## La2CdSn (Amm2)
RPBE results
density of states N(E) averaged over approximately E<sub>F</sub> ± 0.2 eV: 1.347 states/eV per atom
average Fermi velocity: 1.801 10⁵ m/s

## NbTi<sub>3</sub>O<sub>8</sub> (C2/m), (100) biaxial strain, ε = +1.2%
DFT (r2SCAN) results
cell volume per atom: 10.9 Å³ per atom

## ordered Na<sub>0.5</sub>Li<sub>1.5</sub>CO<sub>3</sub> (C2/m)
DFT-PBE results
CBM effective mass: 0.77 m_0

## Bi<sub>7</sub>AsSe<sub>4</sub> (P3m1)
WC results
density of states N(E) averaged over approximately E<sub>F</sub> ± 0.4 eV: 0.383 states/eV per atom

## Eu<sub>3</sub>Ni<sub>2</sub>Si (Fd-3m)
PBE+U results
net magnetic moment μ: 3.69 μB per atom

## InGaAlAs3 (Imm2), +3% biaxial strain in the (100) plane
DFT-PBE results
longest In bond length in the first coordination shell: 2.695 Å
strain perpendicular to the (100) plane: -1.544 %

## ordered Ti<sub>0.5</sub>Zr<sub>0.5</sub>N (P-6m2)
LAK results
density of states N(E) averaged over approximately E<sub>F</sub> ± 0.2 eV: 0.293 states/eV per atom

## NbW<sub>3</sub> (Ama2)
DFT-PBE results
ΔE<sub>f</sub>: 0.07 eV atom⁻¹

## LaOBiS<sub>2</sub>, two-dimensional (2D) nanosheet, biaxial in-plane strain ε = -1.6%
DFT-PBE results
electron affinity: 4.26 eV

## cubic perovskite SrTiO<sub>3</sub>, (110) biaxial strain, ε = +1%
rigid-ion Morse (force field) results
cell volume per atom: 12.2 Å³ per atom
experimental value: unstrained SrTiO3 (Pm-3m): volume = 11.91 Å³/atom (diffraction)

## Sc<sub>4</sub>GeTe<sub>7</sub> (P-3m1)
r2SCAN+rVV10 results
CBM effective mass: 0.66 m_0

## Cs<sub>6</sub>NiCdO<sub>2</sub> (P-6m2), -1.5% equibiaxial strain in (10-10), other strain components zero
DFT-PBE results
net magnetic moment μ: 0.01 μB per atom